Simulation summary

We ran DFT (PBEsol) on Al1 Ga1 P2 (P-4m2) (-0.8% biaxial strain in the (110) plane) and found that its lowest optical-branch frequency at the BZ center (negative for an imaginary mode) is 90.08 cm^-1, its mean κ_lat (T = 300 K) is 39.81 W/(m·K), its lattice thermal conductivity perpendicular to the c axis at 300 K is 44.70 W/(m·K), its c-axis component of the lattice thermal conductivity tensor at 300 K is 30.02 W/(m·K) and its lattice thermal conductivity (κxx + κyy + κzz)/3 at 300 K with one isotope per element is 40.87 W/(m·K).

We ran MACE-MPA-0 (machine-learned potential) on Mg3 Se5 Zn2 (C2/m) and found that its lowest optical-branch frequency at the BZ center (negative for an imaginary mode) is 32.20 cm^-1.

When O5 Se1 Ti6 (P-62m) (+1% biaxial strain in the (10-10) plane) is calculated with CHGNet 0.3.0 (machine-learned potential), the lowest optical-branch frequency at the BZ center (negative for an imaginary mode) is 106.9 cm^-1.

When In2Al2NP3 (Pmm2) (-1.5% uniaxial strain along [010]) is calculated with hybrid DFT (HSE06), the lowest optical-branch frequency at the BZ center (negative for an imaginary mode) is 69.45 cm^-1.

When Cd1 Se1 Te4 Zn4 (R3m) (+1.2% biaxial strain in the (10-10) plane) is calculated with DFT (r2SCAN), the lowest optical-branch frequency at the BZ center (negative for an imaginary mode) is 26.87 cm^-1.

We ran DFT (r2SCAN) on Ca1 P2 Zn2 (P-3m1) (+1.5% uniaxial strain along [11-20]) and found that its lowest optical-branch frequency at the BZ center (negative for an imaginary mode) is 90.86 cm^-1, its mean κ_lat (T = 300 K) is 6.301 W/(m·K), its lattice thermal conductivity perpendicular to the c axis at 300 K is 6.966 W/(m·K), its c-axis component of the lattice thermal conductivity tensor at 300 K is 4.971 W/(m·K) and its lattice thermal conductivity (κxx + κyy + κzz)/3 at 300 K with one isotope per element is 6.502 W/(m·K). In experiments on unstrained Ca1 P2 Zn2 (P-3m1), the thermal conductivity is 3.3 W/(m K) (295 K, experimental lattice thermal conductivity).

When C2 V3 (R-3c) is calculated with hybrid DFT (HSE06), the lowest optical-branch frequency at the BZ center (negative for an imaginary mode) is 151.1 cm^-1.

We ran MACE-MPA-0 (machine-learned potential) on MnP-type nickel monogermanide (+0.8% biaxial strain in the (010) plane) and found that its lowest optical-branch frequency at the BZ center (negative for an imaginary mode) is 98.12 cm^-1.

When MgAsSe2Br (C2/m) is calculated with DFT (PBEsol), the lowest optical-branch frequency at the BZ center (negative for an imaginary mode) is 39.24 cm^-1.

When Cu2 S2 Se2 Si1 Zn1 (Fmm2) (-3% biaxial strain in the (001) plane) is calculated with hybrid DFT (HSE06), the lowest optical-branch frequency at the BZ center (negative for an imaginary mode) is 71.33 cm^-1.

We ran hybrid DFT (HSE06) on Au3 Ga1 La2 (Pmm2) (on the lattice of Sr2Au3Ga) and found that its lowest optical-branch frequency at the BZ center (negative for an imaginary mode) is 44.31 cm^-1.

We ran rVV10 on Pt1 S6 Sn1 Ti1 (P3m1) (+5.4% shear strain between [1-100] and [11-20]) (remark: doubtful: the cells may differ in a second way, such as a distortion that only some of them made, so their differences needn't come from the stated change) and found that its lowest optical-branch frequency at the BZ center (negative for an imaginary mode) is 23.73 cm^-1.

When cubic titanium trialuminide (-0.5% biaxial strain in the (001) plane) is calculated with PET-MAD-S 1.6 (machine-learned potential), the lowest optical-branch frequency at the BZ center (negative for an imaginary mode) is 276.8 cm^-1.

We ran DFT (r2SCAN) on Hg2Zn3S2Te3 (R3m) and found that its lowest optical-branch frequency at the BZ center (negative for an imaginary mode) is 17.29 cm^-1.

When Cu2ZnBr4 (I-42m) is calculated with GFN1-xTB (tight binding), the lowest optical-branch frequency at the BZ center (negative for an imaginary mode) is 53.60 cm^-1.

When YBiO2I2 (P4mm) (+2% biaxial strain in the (001) plane) is calculated with rVV10, the lowest optical-branch frequency at the BZ center (negative for an imaginary mode) is 37.96 cm^-1.